DFT results

Within GFN1-xTB (tight binding), InGa3Al2P6 (Pm, monoclinic) is found to have a ΘD (elastic) of 379.0 K.
TiZn (Pm-3m, cubic) (on the lattice of TiFe) was studied in DFT-PBEsol, where its calculated energy band gap equals 0.00 eV.
RuVO4 (Cmmm, orthorhombic) (+1% biaxial strain in the (001) plane) was studied in DFT-PBEsol, where its V/N equals 10.0 Å³/atom.
Within GFN1-xTB (tight binding), GeBi4Te7 (P-3m1) is found to have a V/N of 28.9 Å³/atom.
BaPb3 (Pm-3m, cubic) was studied in DFT (LDA), where its lowest ω_opt(Γ) (< 0 if imaginary) equals -35.82 cm^-1.
TiCrMo2N4 (P3m1) (at 2.5 GPa) was studied in DFT-PBEsol, where its a equals 2.795 Å, its lattice parameter c equals 10.85 Å, its density equals 7.866 g/cc and its average nearest-neighbor distance equals 2.090 Å.
Within DFT-PBEsol, MnFeCo2Ni4 (Pmm2, orthorhombic) (+2.25% biaxial strain in the (001) plane) is found to have a longest Ni bond length in the first coordination shell of 2.519 Å and a lattice strain perpendicular to the (001) planes of -2.522 %.
Within MACE-MPA-0 (machine-learned potential), Li2PbNb2O7 (I4/mmm, tetragonal) is found to have a lowest ω_opt(Γ) (< 0 if imaginary) of -143.3 cm^-1.
Within BLYP, Au2VCS (P-6m2, hexagonal) (on the lattice of Tl2VCS) is found to have a density of states within about 0.2 eV of the Fermi energy of 1.017 states/eV per atom.
Within DFT (LDA), GeSb2S4 (R3m) (remark: doubtful: the gap is so narrow that the bands may be inverted) is found to have a me* of 0.15 m₀.
Within PET-OMat-S (machine-learned potential), SnGePb3 (Cm, monoclinic) is found to have a lowest ω_opt(Γ) (< 0 if imaginary) of 16.40 cm^-1.
Within DFT-r2SCAN, Ca2N (R-3m, rhombohedral) is found to have a density of states within about 0.2 eV of the Fermi energy of 0.265 states/eV per atom and a Fermi velocity averaged over the Fermi surface of 5.210 10⁵ m/s.
Within PBEsol+D3(BJ), MgCuSbBr (P4/mmm, tetragonal) (remark: doubtful: it includes the strain energy of another functional's geometry) is found to have a heat of formation of -0.21 eV/atom.
Ti3VO8 (Cm, monoclinic) (+2% biaxial strain in the (001) plane) was studied in PET-OMat-S (machine-learned potential), where its V/N equals 12.5 Å³/atom.
ordered Ba0.5Sr0.5TiO3 (Fm-3m, cubic) (-1.5% biaxial strain in the (111) plane) was studied in DFT-PBEsol, where its ΔE vs. the undeformed cell equals 7.193 meV per atom and its mean in-plane stress σ∥ (positive = tensile) equals -6.072 GPa.
Mn6IrNi (P-6m2, hexagonal) (on the lattice of Mn6IrPt) was studied in DFT-r2SCAN, where its density of states within about 0.2 eV of the Fermi energy equals 0.786 states/eV per atom.
Within MACE-MPA-0 (machine-learned potential), MgFeO2 (Pmmm, orthorhombic) (+1% biaxial strain in the (001) plane) (remark: doubtful) is found to have a V/N of 10.7 Å³/atom.
Within DFT-PBE, CsCl-type CoTi is found to have an a of 2.985 Å, a density of 6.665 g/cc and an average nearest-neighbor distance of 2.585 Å. In experiments on CoTi (Pm-3m), a = 2.986 Å (powder, X-ray diffraction).
Within WC, greenockite (CdS) is found to have a hole conductivity effective mass (directional harmonic mean) of 0.322 m₀. In the lab, CdS (P63mc) shows a hole mass of 0.81 m_e (300 K).
A sheet of As2Se3 was studied in DFT-r2SCAN (remark: doubtful: it relaxed to a cell whose proportions differ from the given one's by over 8%), where its lowest ω_opt(Γ) (< 0 if imaginary) equals 24.27 cm^-1.
Within DFT (LDA), Ga3AlIn2N6 (P31m, trigonal) is found to have a calculated energy band gap of 1.28 eV.
Within DFT-PBE, ordered Ge0.75Sn0.25 (P-4m2, tetragonal) (+1.2% uniaxial strain along [110]) is found to have a density of states within about 0.2 eV of the Fermi energy of 0.067 states/eV per atom, a ΔE vs. the undeformed cell of 0.753 meV per atom and a uniaxial tensile stress (negative in compression) of 0.794 GPa.
Within r2SCAN+D3(BJ), Mg2GeO4 (P-3m1, trigonal) (+0.8% uniaxial strain along [11-20]) is found to have a calculated energy band gap of 4.27 eV. Experiment gives Mg2GeO4 (spinel, Fd-3m) an optical gap of 5.1 eV (film, spectroscopic ellipsometry).
ordered PbS0.5Se0.5 (P4/mmm, tetragonal) (+1% uniaxial strain along [001]) was studied in WC, where its lowest ω_opt(Γ) (< 0 if imaginary) equals 19.16 cm^-1.